Calculated properties

Within DFT-PBEsol, ordered Zn0.25Hg0.75S0.5Se0.5 (space group Fmm2) is found to have a compression modulus of 59 GPa.

Within DFT (LDA), CO2-III (space group Cmce) (at 6 GPa) is found to have a computed VBM–CBM gap of 6.38 eV.

NbSnS3Se (space group P3m1) was studied in rVV10, where its elastic modulus C33 equals 43.17 GPa, its elastic modulus C44 equals 12.23 GPa and its ν_VRH equals 0.251.

CsLi2Cl3 (space group P-4m2) was studied in SevenNet-0 (machine-learned potential), where its lowest optical phonon frequency at Γ (imaginary shown as negative) equals 58.66 cm-1.

MnMgGe (space group I4mm) was studied in DFT (r2SCAN), where its theoretical density equals 4.981 g/cm³, its mean nearest-neighbour distance equals 2.653 Å, its a equals 3.290 Å, its unit-cell edge length c equals 9.354 Å and its average of the 10 shortest interatomic distances from the Mg site equals 2.930 Å.

L10 PtFe ((001)-plane biaxial strain: +1.6%, cell clamped out of plane) was studied in DFT-PBEsol (remark: not the ground state), where its DOS within ~0.4 eV of EF equals 1.195 states/eV per atom, its largest atomic spin magnetic moment equals 2.983 Bohr magnetons, its E_strain equals 8.820 meV per atom and its average in-plane normal stress (+ tensile, − compressive) equals 7.362 GPa. When PtFe (P4/mmm) is measured, the ordered moment is 2.8 μB (for Fe, by neutron diffraction, on a bulk sample).

In3HfRh8 (space group P3m1) (in the Cd3HfRh8 lattice) was studied in DFT (r2SCAN), where its mean nearest-neighbour distance equals 2.685 Å and its average of the 16 shortest interatomic distances from the In site equals 3.050 Å.

Within hybrid DFT (HSE06), monoclinic YNbO4 is found to have a computed VBM–CBM gap of 5.27 eV. When it is measured, the band gap is 4.55 eV (monoclinic fergusonite, powder, UV-vis diffuse reflectance).